Simulation summary

Q: What does DFT (PBEsol) give for CuSnF6 (space group P-1) (-4.5% uniaxial strain along [010], other dimensions held) (remark: without LO-TO splitting)?
A: The highest optical phonon frequency at Γ is 582 cm⁻¹.

Q: What does DFT (LDA) give for CuIr (space group R-3m) (remark: without LO-TO splitting)?
A: The highest optical phonon frequency at Γ is 277 cm⁻¹.

Q: What does DFT (r2SCAN) give for ordered AuIn0.5Ga0.5S2 (space group I-4) (remark: without LO-TO splitting)?
A: The highest optical phonon frequency at Γ is 336 cm⁻¹.

Task: estimate the hybrid DFT (HSE06) result for ordered CdGeAs0.5P1.5 (space group C2) (-1% [100] uniaxial strain) (remark: without LO-TO splitting).
Answer: highest optical phonon frequency at Γ 389 cm⁻¹

Q: What does PET-MAD-S 1.6 (machine-learned potential) give for GaNbO4 (space group I41md) (remark: without LO-TO splitting)?
A: The highest optical phonon frequency at Γ is 835 cm⁻¹.

Task: estimate the DFT (PBEsol) result for Ga2AgPd2 (space group P-3m1) (remark: without LO-TO splitting).
Answer: highest optical phonon frequency at Γ 226 cm⁻¹

Q: What does PET-OMat-S (machine-learned potential) give for NiCo4 (space group Immm) (+2.4% isotropic strain within the (100) plane) (remark: without LO-TO splitting)?
A: The highest optical phonon frequency at Γ is 220 cm⁻¹.

Q: What does DFT (r2SCAN) give for CaB2SiO6 (space group R-3) (+1% isotropic strain within the (11-20) plane) (remark: without LO-TO splitting)?
A: The highest optical phonon frequency at Γ is 1260 cm⁻¹.

Task: estimate the DFT (PBEsol) result for CaMgSi (space group F-43m) (remark: without LO-TO splitting).
Answer: highest optical phonon frequency at Γ 277 cm⁻¹

Q: What does SG4 give for PdCaO3 (space group P6322) (remark: without LO-TO splitting)?
A: The highest optical phonon frequency at Γ is 607 cm⁻¹.

Q: What does PET-OMat-S (machine-learned potential) give for ordered In0.8Ga0.2P0.8As0.2 (space group I-4m2) (remark: without LO-TO splitting)?
A: The highest optical phonon frequency at Γ is 325 cm⁻¹.

Task: estimate the SevenNet-0 (machine-learned potential) result for paramontroseite VO2 (-2.4% isotropic strain within the (010) plane) (remark: doubtful: it relaxed to a cell whose proportions differ from the given one's by over 8%; without LO-TO splitting).
Answer: highest optical phonon frequency at Γ 742 cm⁻¹
As measured, unstrained VO2 (low-temperature phase, P21/c) has a highest zone-centre phonon of 710 cm⁻¹ (infrared-active, E perpendicular to a_m, infrared spectroscopy).

Q: What does r2SCAN+D3(BJ) give for Cu2S (space group C2/m) (remark: doubtful; without LO-TO splitting)?
A: The highest optical phonon frequency at Γ is 282 cm⁻¹.

Task: estimate the PET-OMAD-S (machine-learned potential) result for HgTi2 (space group I4/mmm) (remark: without LO-TO splitting).
Answer: highest optical phonon frequency at Γ 256 cm⁻¹

Task: estimate the DFT (PBEsol) result for NaAlSe2 (space group C2/c) (+1.6% biaxial strain in the (001) plane) (remark: without LO-TO splitting).
Answer: highest optical phonon frequency at Γ 412 cm⁻¹

Task: estimate the DFT (PBEsol) result for AuPtScMg (space group F-43m) (using the MgScPtCu cell parameters) (remark: without LO-TO splitting).
Answer: highest optical phonon frequency at Γ 303 cm⁻¹

Task: estimate the PET-OMat-S+D3(BJ) (machine-learned potential) result for Te4Bi3AsSe2 (space group Cm) (remark: without LO-TO splitting).
Answer: highest optical phonon frequency at Γ 182 cm⁻¹

Q: What does DFT (PBEsol) give for Rh2Cu3 (space group R-3m) (+1.5% biaxial strain in the (0001) plane, other dimensions held) (remark: without LO-TO splitting)?
A: The highest optical phonon frequency at Γ is 246 cm⁻¹.

Task: estimate the DFT (PBEsol) result for Al6InSb3As4 (space group C2/m) (at 8 GPa) (remark: without LO-TO splitting).
Answer: highest optical phonon frequency at Γ 314 cm⁻¹

Task: estimate the rVV10 result for bismuthinite (Bi2S3) (space group Pnma) (+1.5% biaxial strain in the (100) plane, other dimensions held) (remark: without LO-TO splitting).
Answer: highest optical phonon frequency at Γ 276 cm⁻¹

Q: What does rVV10 give for SnGaMg4 (space group P4/mmm) (remark: without LO-TO splitting)?
A: The highest optical phonon frequency at Γ is 235 cm⁻¹.

Task: estimate the PET-MAD-S 1.6 (machine-learned potential) result for ZnLi2Cl2Br2 (space group Cmmm) (remark: without LO-TO splitting).
Answer: highest optical phonon frequency at Γ 321 cm⁻¹

Q: What does DFT (PBEsol) give for AgY2Mg (space group P4mm) (remark: without LO-TO splitting)?
A: The highest optical phonon frequency at Γ is 225 cm⁻¹.

Q: What does DFT (r2SCAN) give for MgLaAg2Ga2 (space group P-3m1) (remark: without LO-TO splitting)?
A: The highest optical phonon frequency at Γ is 223 cm⁻¹.

Q: What does DFT (r2SCAN) give for Ti6As (space group P-31m) (remark: without LO-TO splitting)?
A: The highest optical phonon frequency at Γ is 356 cm⁻¹.

Task: estimate the DFT (r2SCAN) result for Ag3Pt5 (space group Amm2) (on the lattice of Ag3Au5) (remark: without LO-TO splitting).
Answer: highest optical phonon frequency at Γ 155 cm⁻¹

Q: What does Stillinger-Weber (force field) give for ordered ZnSe0.75Te0.25 (space group Cm) (remark: without LO-TO splitting)?
A: The highest optical phonon frequency at Γ is 324 cm⁻¹.

Task: estimate the PET-MAD-S 1.6 (machine-learned potential) result for MoTa4NbC6 (space group P3m1) (remark: without LO-TO splitting).
Answer: highest optical phonon frequency at Γ 626 cm⁻¹

Q: What does DFT (r2SCAN) give for La2AsTe (space group R-3m) (-1% isotropic strain within the (11-20) plane) (remark: without LO-TO splitting)?
A: The highest optical phonon frequency at Γ is 177 cm⁻¹.

Q: What does DFT (PBEsol) give for AgPdLa2Ge2 (space group P-6m2) (remark: without LO-TO splitting)?
A: The highest optical phonon frequency at Γ is 211 cm⁻¹.

Task: estimate the rev-vdW-DF2 result for t-Se (remark: without LO-TO splitting).
Answer: highest optical phonon frequency at Γ 197 cm⁻¹
Measurements on it find a highest zone-centre phonon of 233 cm⁻¹ (trigonal, vibrational spectroscopy).

Q: What does DFT (PBEsol) give for NaKRbP (space group P63mc) (remark: without LO-TO splitting)?
A: The highest optical phonon frequency at Γ is 175 cm⁻¹.